Computed values

In3Pb4 in R-3m by isotropic Eliashberg theory in PBEsol → isotropic Eliashberg T_c 3.7 K
YScO3 in Pnma by r2SCAN → average volume per atom 12.2 Å³ per atom
VRbTeO6 in No. 4 by r2SCAN → high-frequency dielectric constant 4.48, min. optical phonon freq. 39 cm⁻¹, highest Γ-point phonon frequency including LO–TO splitting 971 cm⁻¹, maximum principal refractive index n_max 2.20, max. principal BEC of V 8.80 e
CaSiHF7 in No. 8 by HSE06 → theoretical smallest direct band-gap energy E_g,dir 9.73 eV
MoNbRbO6 in No. 160 by r2SCAN → net spin moment 0.00 μB/atom
Sr(N3)2 (strontium azide) in No. 70, compare: mixture by PBEsol → volume calculated with the PBEsol functional 14.65 Å³ per atom, PBEsol formation enthalpy ΔH_f at 0 K -0.268 eV atom⁻¹; vs expt.: formation enthalpy = 1.7 kcal/mol, or 0.0105 eV/atom
L10 GaTi by PBEsol → average volume per atom 15.1 Å³ per atom
LuNiP in I41md by r2SCAN → theoretical density 9.20 g/cm3, energy above the convex hull of competing phases 11 meV/atom, cohesive energy of the solid 5.40 eV atom⁻¹, Fermi-level density of states 0.46 per eV per atom
CaHBO3 in No. 4 by r²SCAN+rVV10 → average volume per atom 10.5 Å³ per atom; vs expt.: CaHBO3 (P21/c): volume = 10.61 Å³/atom (diffraction)
InCdPt in No. 166 by r2SCAN → average volume per atom 21.8 Å³ per atom
Pt3Sn2Te2 in P-3m1 by r²SCAN+rVV10 → theoretical energy gap 0.00 eV
NbCsSe2S in No. 36 by r²SCAN+rVV10 → formation energy from the elements -1.22 eV atom⁻¹
Ga5NaGe in No. 129 by r²SCAN+rVV10, from the Fermi surface → average Drude plasma frequency 6.38 eV
HgTh2 in No. 140 by r2SCAN → average volume per atom 29.6 Å³ per atom; vs expt.: volume = 29.13 Å³/atom (diffraction)
AcNaS2 in No. 166, no spin by r2SCAN → formation energy from the elements -2.08 eV atom⁻¹
SrKP in No. 194 by r²SCAN+rVV10 → theoretical smallest direct band-gap energy E_g,dir 1.55 eV
BaCa2Bi2 in Cmc21 by r²SCAN+rVV10 → maximum zone-center phonon frequency without the nonanalytic correction 226 cm⁻¹, frequency of the most intense IR-active mode 133 cm⁻¹, relative contribution of the strongest band to the total infrared intensity 31 %, IR intensity of the strongest mode 302 km/mol per formula unit, summed intensity of all IR-active modes per unit volume 5.21 km/mol per Å³
SbOF in P212121 by r²SCAN+D4 → average volume per atom 16.7 Å³ per atom; vs expt.: SbOF (Pnma): volume = 16.62 Å³/atom (diffraction)
SnYSbO6 in No. 102 by HSE06 → average volume per atom 12.7 Å³ per atom
Zn2BaLi3 in No. 164 by r2SCAN → average volume per atom 23.6 Å³ per atom
antifluorite K2PtCl6 in Fm-3m by G0W0 from r²SCAN (with r²SCAN's spin-orbit coupling added) → theoretical smallest direct gap from G0W0 with spin-orbit coupling 4.03 eV, lowest direct bandgap relative to the fundamental bandgap (one-shot GW with spin-orbit interaction) 0.00 eV
Al2Y2I in No. 194 by r²SCAN+rVV10 → formation energy from the elements -0.77 eV atom⁻¹
TiP-type HfAs in No. 194 by linear response in PBEsol → λ_ep 0.21
Al2Th3C in No. 213 by r2SCAN → root mean square Fermi velocity 1.71 10⁵ m/s
Mg2P2Se6 in No. 162 by r²SCAN+rVV10 → effective hole mass m_h* along the direction of largest mass 2.35 m₀, energy separation to the next band at the valence band maximum 0.66 eV, minimum energy separation to the next conduction band for states near the CBM 0.04 eV, minimum splitting between the top two valence bands near the VBM 0.44 eV
YSi2 (yttrium disilicide) in No. 131 by r²SCAN+rVV10 → theoretical density 4.22 g/cm3, cohesive energy of the solid 5.24 eV atom⁻¹, Fermi-level density of states 0.526 per eV per atom; vs expt.: YSi2 (orthorhombic, distorted ThSi2 type, Imma): density = 4.5 g/cm³
Nd3CaON3 in No. 123, temperature: 600 by a constant relaxation time in r²SCAN with spin-orbit coupling → intrinsic (undoped) thermoelectric power at 600 K -92 uV/K
CoNiLi2O4 in No. 10 by r²SCANh → net spin moment 0.12 μB/atom
CuPd3Li2 in No. 164 by r2SCAN → theoretical density 8.06 g/cm3, energy above the convex hull of competing phases 49 meV/atom, cohesive energy of the solid 3.51 eV atom⁻¹, Fermi-level density of states 0.36 per eV per atom
CaHBr in P4/nmm by r²SCAN+rVV10 → formation energy from the elements -1.55 eV atom⁻¹
BiRbS2 in No. 15 by r2SCAN → high-frequency dielectric constant ε_∞ (r2SCAN) 5.10
Ba2MnCd3Sb4 in P3m1 by r²SCAN+rVV10 (remark: or more) → m*_e along the heaviest axis 50 m₀